DFT results

FeSi-type RuSi (P2_13) / DFT-LDA / theoretical largest gap near EF: 0.214 eV / theoretical gap between the highest occupied and lowest unoccupied levels: 0.214 eV [lab value: band gap = 0.31 eV (activated resistivity)]
Br1 H1 Hf1 S1, Ta substitutional on Hf (Ta_Hf) in a sheet, 1 of 9 replaced / LAK (remark: doubtful: it includes the strain energy of another functional's geometry) / substitution energy: 3.22 eV
B6 Hf1 Zr2 (P-31m), neutral missing Zr atom (V_Zr), 27-atom simulation cell / r²SCAN / mean radial shift ⟨Δr⟩ of the defect's first neighbours (negative if inward): -0.004 Å / largest displacement magnitude among host-lattice atoms: 0.025 Å
In5 Mg4 Zn1 (P4/mmm) / r²SCAN / average volume per atom: 22.1 Å3/atom